rutile-type RuO<sub>2</sub>, (001) slab, film 4.6 angstroms in thickness by MACE-MPA-0 (machine-learned potential) → surface energy γ 1.74 J/m^2
RhCuAl2 (C2/m), (010) surface, 8.6 Å film by PBEsol → mean nearest-neighbour distance 2.503 Å, slab thickness d between the centres of the outermost atoms 7.136 Å, closest atom–atom distance 2.429 Å
HfVO<sub>4</sub>, sheet by PBEsol → a-axis lattice constant 3.099 Å, unit-cell parameter b 5.278 Å, mean nearest-neighbour distance 1.974 Å, vertical height h between the lowest and highest atoms 1.960 Å, average distance d<sub>avg</sub> from Hf to the 6 nearest atoms 2.075 Å
PtNiAl<sub>2</sub> (Pmn2<sub>1</sub>, No. 31), (100) slab, film 8.3 angstroms in thickness by PBE → work function φ 4.74 eV
ordered InP<sub>0.8</sub>As<sub>0.2</sub> (Imm2, No. 44) by PBE0@PBE → calculated bandgap energy 1.40 eV
PdPtS<sub>2</sub> (P2/m, No. 10), (100) slab, film 21.4 angstroms in thickness by HSEsol (remark: doubtful: the step to a band edge, which was taken from another method's bands, may not hold here) → IP 6.34 eV
Li<sub>6</sub>Cl<sub>5</sub>Br (P2/m, No. 10), neutral v<sub>Cl</sub> (site 2 of 3), calculated in a cell of 24 atoms by LDA (remark: doubtful: the moment doesn't fit the electron count, so bands are partly filled on this k-mesh) → total magnetization of the cell 0.778 μB, largest single-site spin moment (m<sub>max</sub>) 0.018 μB
β-Si3N4 (P63/m), C substituting for N (site 1 of 2), 3.12% C by PBEsol → a-axis lattice constant 7.660 Å, cell parameter along the c axis 2.907 Å, mean distance between the dopant and its 3 nearest neighbours 1.808 Å, relative change in volume per atom 0.706 %
marcasite FeS2 (Pnnm) by r2SCAN → a-axis lattice constant 4.431 Å, unit-cell parameter b 5.400 Å, cell parameter along the c axis 3.379 Å [observed: a = 4.445, b = 5.425, c = 3.386 Å (diffraction, on the paper's own axes)]
SnGeSb<sub>4</sub>Te<sub>4</sub>Se<sub>4</sub>, sheet by r2SCAN (remark: doubtful: it includes the strain energy of another functional's geometry) → enthalpy of formation -0.17 eV atom⁻¹
NaLiTa2O6 (R3) by LDA (remark: doubtful) → electron effective mass 0.87 m_0
ordered Ta<sub>0.5</sub>Nb<sub>0.5</sub>N (P-6m2, No. 187), (11-20) slab, film 4.4 angstroms in thickness by PBE → DOS near E<sub>F</sub> (about ±0.2 eV) 0.736 states/eV per atom
ordered Cs<sub>0.25</sub>Rb<sub>0.75</sub>F (Pm-3m, No. 221) by r2SCAN → static dielectric constant κ 7.3
HfSnSe<sub>4</sub> (C2/m, No. 12), sheet, 2L by HSE06@PBE → calculated bandgap energy 1.23 eV
ordered Ga<sub>0.4</sub>Al<sub>0.6</sub>As (Imm2, No. 44) by PBEsol (remark: doubtful) → relative permittivity ε<sub>r</sub> (electronic contribution, averaged over directions) 11.07, directionally averaged long-wavelength refractive index 3.327
ordered W<sub>0.75</sub>Mo<sub>0.25</sub>Si<sub>2</sub> (Immm, No. 71) by PBE → volume per atom 13.7 A^3/atom
wurtzite Si<sub>0.5</sub>Ge<sub>0.5</sub>, (11-20) slab, H-passivated thin film, t = 5.9 Å by PBEsol → calculated bandgap energy 2.09 eV [observed: Si0.5Ge0.5 (alloy, amorphous): optical gap = 1.43 eV (film, hydrogenated a-Si,Ge:H, about 50 at.% Ge, magnetron sputtered, Tauc plot)]
rhombohedral MoS<sub>2</sub>, sheet, 3L by LDA → energy of cleavage 0.21 J/m^2
H<sub>2</sub>ZnO<sub>2</sub> (P-3m1, No. 164), sheet, 3L by HSE06@PBE → calculated smallest direct gap 4.295 eV
ScInGa<sub>2</sub>O<sub>6</sub> (P-3m1, No. 164), Zn<sub>Ga</sub>, sublattice concentration 1/6 by PET-OMat-S (machine-learned potential) → ΔE<sub>sub</sub> 2.36 eV
YRe<sub>2</sub>SiC (Cmcm, No. 63) by PBEsol → enthalpy of formation -0.49 eV atom⁻¹
NiAgCu<sub>2</sub> (I-4m2, No. 119) by r2SCAN → a-axis lattice constant 3.709 Å, cell parameter along the c axis 7.346 Å, volumetric mass density 9.649 g/cm3, mean nearest-neighbour distance 2.610 Å, closest atom–atom distance 2.610 Å
α-GeTe (R3m), (11-20) surface, 4.2 Å film by LDA → electron affinity (EA) 4.44 eV [observed: GeTe (R3m): electron affinity = 4.2 eV (2e+20 carriers per cm³, from Al-Al2O3-GeTe junction, tunnelling)]
NaMnAs (P4/nmm), neutral Na vacancy, 24-atom cell by LDA (remark: doubtful) → total magnetization of the cell 0.000 μB, largest single-site spin moment (m<sub>max</sub>) 3.695 μB